Experiment gives Mo2GaC (P63/mmc) a band gap of 0 eV (a metal, no gap). At the RPBE level, Mo2GaC MAX phase (compare: mixture) shows an Eg (RPBE) of 0.00 eV.